First-principles data

- calcium carbonate [C2/m]: SevenNet-0 (machine-learned potential) V/N 12.3 A^3/atom [lab value: CaCO3 (R-3c): volume 12.29 Å³/atom (298 K, diffraction)]
- BaSiS3 [C2/m]: MACE-MPA-0 (machine-learned potential) V/N 26.8 A^3/atom
- TaMo2 [Cmme]: PET-OMat-S (machine-learned potential) V/N 16.6 A^3/atom
- K2SnHfSe4 [P2/m]: r²SCAN V/N 28.2 A^3/atom
- In2GaN3 [P3m1]: MACE-MPA-0 (machine-learned potential) V/N 14.7 A^3/atom
- LiAg4Br5 [I4/m]: r2SCANh V/N 23.7 A^3/atom
- RbZnAs [P6_3/mmc]: vdW-DF-cx V/N 27.7 A^3/atom
- Au2SnSb [R-3m]: LDA V/N 22.0 A^3/atom
- YOBr [R-3m]: MACE-MPA-0+D3(BJ) (machine-learned potential) V/N 20.7 A^3/atom
- Mg2La2Ag3AuGa2 [C2]: TM (remark: doubtful: the cell isn't fully relaxed) V/N 21.7 A^3/atom
- KLiS [P-6m2]: BLYP V/N 24.4 A^3/atom
- SrZrAu2 [P4/mmm]: r²SCAN V/N 23.5 A^3/atom